Simulation summary

jalpaite Ag3CuS2
functional: BEEF-vdW
volume: 20.1 Å^3/atom
measured: volume = 18.41 Å³/atom (diffraction)

CsCl-type RuGa
functional: r2SCAN0
net magnetic moment μ: 0.11 μB per atom

Ce6Si4S17 (#2)
functional: r2SCAN+rVV10
spin moment of cerium: 1.00 Bohr magnetons

K3Cu3Th2S7 (#63)
functional: hybrid DFT (HSE06)
volume: 24.0 Å^3/atom
measured: K3Cu3Th2S7 (Pbcn): volume = 23.32 Å³/atom (273 K, diffraction)

rock-salt AgBr (Fm-3m)
functional: PBE+D3
polycrystalline shear modulus G: 10.2 GPa
E_iso: 28.6 GPa
isotropic Poisson ratio ν: 0.399
elastic stiffness coefficient c11: 73.2 GPa
elastic stiffness coefficient c12: 34.1 GPa
elastic stiffness coefficient c13: 34.1 GPa
measured: shear modulus = 8.7 GPa (isotropic-solid value), Young's modulus = 24.7 GPa, Poisson's ratio = 0.398 (rock salt, 298 K, Hill average of single-crystal constants, ultrasonic pulse), C11 = 56.3 GPa (rock-salt, single crystal, 300 K), C12 = 33 GPa (rock-salt, single crystal, 300 K)

rock-salt MgS (Fm-3m), on the r2SCAN structure
functional: RPA
formation energy: -1.76 eV/atom
measured: formation enthalpy = -1.793 eV/atom (298.15 K)

chernovite (YAsO4)
functional: revPBE
formation energy: -2.22 eV/atom

C15 TaCo2
functional: DFT (PBEsol)
formation energy: -0.27 eV/atom

Li2BeF4 (R-3)
functional: B3LYP
volume: 10.9 Å^3/atom
measured: volume = 10.82 Å³/atom (diffraction)

La2MgTiO6 (#14)
functional: HSEsol
remark: of the electrons alone, at long wavelengths
n: 2.12
optical anisotropy Δn: 0.0312

Ca3Ga3TaSi2O14 (#150)
functional: DFT (r2SCAN)
elastic stiffness coefficient c33: 230 GPa
elastic stiffness coefficient c44: 33.0 GPa
elastic stiffness coefficient c66: 41.3 GPa
measured: C33 = 225.1 GPa (impedance and pulse-echo), C44 = 39.02 GPa (4.2 K, ultrasonic pulse-echo), C66 = 40.6 GPa (impedance and pulse-echo)

matlockite-type SrClF (#129)
functional: r2SCANh
computed Eg^dir: 7.30 eV

CsH2PO4 (#11)
functional: BEEF-vdW
longitudinal sound velocity: 3.21 km s⁻¹
transverse sound velocity vt: 1.69 km s⁻¹
ΘD: 217 K

cubic Si3N4
functional: optB86b-vdW
formation energy: -1.12 eV/atom
measured: formation enthalpy = -776 kJ/mol (powder, oxide melt drop solution calorimetry)

kesterite-type Cu2ZnGeS4
functional: vdW-DF-cx
computed Eg: 0.63 eV
measured: band gap = 2.25 eV (single crystal, spectroscopic ellipsometry at room temperature)

Ni2TiIn (#225)
functional: vdW-DF3-opt2
spin moment of nickel: 0.00 Bohr magnetons
spin moment of titanium: 0.00 Bohr magnetons

C15 HoPt2
functional: RPBE
volume: 19.2 Å^3/atom
measured: volume = 18.23 Å³/atom (diffraction)

hcp Dy (#194)
functional: r2SCAN+D3
longitudinal sound velocity: 3.11 km s⁻¹
transverse sound velocity vt: 1.87 km s⁻¹
ΘD: 195 K
measured: longitudinal speed of sound = 2960 m/s (hcp, 293 K), transverse speed of sound = 1.733 km/s (293 K), Debye temperature = 186 K

hexagonal HfB2
functional: r2SCAN0
polycrystalline shear modulus G: 274 GPa
E_iso: 612 GPa
isotropic Poisson ratio ν: 0.117
elastic stiffness coefficient c11: 661 GPa
elastic stiffness coefficient c12: 58.0 GPa
elastic stiffness coefficient c13: 119 GPa
measured: shear modulus = 236 GPa (hexagonal, average shear modulus), Young's modulus = 500 GPa (298 K), Poisson's ratio = 0.12 (298 K)

Na2CdSnS4 (#5)
functional: OFR2
formation energy: -0.84 eV/atom

triclinic RuP4, geometry optimized with r2SCAN
functional: DD-r2SCANH with spin-orbit coupling
computed Eg^dir: 1.87 eV
measured: band gap = 0.64 eV (h, triclinic, powder, 400 to 550 K, thermal gap, twice the resistivity activation energy, resistivity vs temperature)

half-Heusler HfPdSn
functional: optB88-vdW
volume: 21.3 Å^3/atom
measured: volume = 20.83 Å³/atom (diffraction)

Bi2CdS4 (#12)
functional: DFT (LDA)
length of lattice vector a: 12.829 Å
lattice parameter b: 3.926 Å
unit-cell edge length c: 14.351 Å
angle β between lattice vectors a and c: 116.52 degrees
measured: a = 13.12, b = 3.986, c = 14.623 Å (single crystal, 296.2 K, single-crystal X-ray diffraction, on the paper's own axes)

rutile-type CoF2
functional: r2SCANh
polycrystalline shear modulus G: 34.2 GPa
E_iso: 93.8 GPa
isotropic Poisson ratio ν: 0.369
elastic stiffness coefficient c11: 130 GPa
elastic stiffness coefficient c12: 115 GPa
elastic stiffness coefficient c13: 97.3 GPa
measured: shear modulus = 39.2 GPa (single crystal, Voigt-Reuss-Hill average of measured single-crystal constants), Poisson's ratio = 0.347 (rutile, 298 K, Hill average from single-crystal elastic constants, ultrasonic pulse)